Simulation summary

- Zn2Si2SbP3 [C2]: r2SCAN meta-GGA average volume per atom 20.8 Å³ per atom
- AsSSc [P4/nmm]: r2SCAN meta-GGA average volume per atom 18.2 Å³ per atom
- Ba3TeO4Br2 [Amm2]: r2SCAN meta-GGA average volume per atom 24.3 Å³ per atom
- Heusler FeRu2Sn: r2SCAN meta-GGA average volume per atom 14.8 Å³ per atom; vs measured: volume = 14.91 Å³/atom (diffraction)
- Li3Cd2In3 [Immm]: r²SCAN+rVV10 average volume per atom 20.1 Å³ per atom
- K2PbO3 [Cmc21]: r²SCAN+rVV10 average volume per atom 18.1 Å³ per atom; vs measured: K2PbO3 (P63/mcm): volume = 15.87 Å³/atom (diffraction)
- Li6NbTaTe8 [P-4m2]: r2SCAN meta-GGA average volume per atom 36.5 Å³ per atom
- orthorhombic inverse perovskite OSiSr3: r2SCAN meta-GGA average volume per atom 25.7 Å³ per atom; vs measured: volume = 25.54 Å³/atom (diffraction)
- GaScTe3 [Cmc2_1]: HSE06+D3 average volume per atom 29.2 Å³ per atom
- Ag2BGaS4 [I-4]: r2SCAN meta-GGA average volume per atom 18.8 Å³ per atom
- I4KNbS [C2]: HSE06 hybrid DFT average volume per atom 41.2 Å³ per atom
- AgCuGeHgSe4 [I-4]: r²SCAN+rVV10 average volume per atom 24.4 Å³ per atom
- Hg2SSe [P-4m2]: r²SCAN+rVV10 average volume per atom 27.3 Å³ per atom
- Ag2CdSnSeS3 [Cm]: HSE06+D3 average volume per atom 24.4 Å³ per atom
- AlB6O18ScSr6 [R-3]: r²SCAN0 average volume per atom 11.6 Å³ per atom
- Sr(IO3)2·H2O [P2_1/c]: r²SCAN0 average volume per atom 14.2 Å³ per atom; vs measured: SrH2I2O7 (C2/c): volume = 13.86 Å³/atom (diffraction)
- GaMg2N4Sb [Pmn2_1]: r²SCAN+rVV10 average volume per atom 12.8 Å³ per atom
- Mg2N3Nb [C2/c]: r2SCAN meta-GGA average volume per atom 12.3 Å³ per atom
- La2TeI2 [R-3m]: rev-vdW-DF2 average volume per atom 38.2 Å³ per atom
- CV3 [Immm]: r2SCAN meta-GGA average volume per atom 11.4 Å³ per atom
- Ti3V [Cmcm]: r2SCAN meta-GGA average volume per atom 16.9 Å³ per atom
- CdBr2 [P63mc]: HSE06+D3 average volume per atom 28.0 Å³ per atom
- AlAuIn [P4/nmm]: r2SCAN meta-GGA average volume per atom 20.6 Å³ per atom
- MgPt2Sn2 [Pmmn]: r²SCAN+rVV10 average volume per atom 19.5 Å³ per atom